First-principles data

At the r²SCAN level, Ca4SeS3 (space group Pm-3m) shows a compression modulus of 59 GPa.

At the r²SCAN level, half-Heusler ZrNiSb shows a compression modulus of 133 GPa.

At the r²SCAN+rVV10 level, K6CdBr8 (space group Fm-3m) shows a compression modulus of 16 GPa.

According to r²SCAN, Zr4CuN2 (space group I4/mmm) has a compression modulus of 171 GPa.

At the r²SCAN level, ZnTiF6 (space group R-3) shows a compression modulus of 20 GPa.

At the r²SCAN level, K24Ag7MgF48 (space group P-1) shows a compression modulus of 33 GPa.

According to r²SCAN+U, spinel magnesium chromite has a compression modulus of 187 GPa. As measured, it has a bulk modulus of 198.2 GPa (powder, synchrotron XRD in diamond-anvil cell to 10 GPa).

At the r²SCAN level, TaMoTe4 (space group Pmn21) shows a compression modulus of 37 GPa.

At the r²SCAN+rVV10 level, Hf2Zr3N4 (space group C2/m) shows a compression modulus of 230 GPa.

According to r²SCAN, MoPt3Si4 (space group Pnma) has a compression modulus of 204 GPa.

At the r²SCAN+rVV10 level, K4SiSe4 (space group P42/nmc) shows a compression modulus of 22 GPa.

At the r²SCAN level, Y2B3C2 (space group Cmmm) shows a compression modulus of 155 GPa.

At the r²SCAN level, Ba3Sc2O5Te (space group P4/mmm) shows a compression modulus of 81 GPa.

At the GGA-PBEsol level, Nb7Ni6 (space group R-3m) shows a compression modulus of 217 GPa.

At the r²SCAN+rVV10 level, CaMg3Si4O12 (space group C2) shows a compression modulus of 108 GPa.

According to r²SCAN+rVV10, Mg5CdO6 (space group C2/m) has a compression modulus of 164 GPa.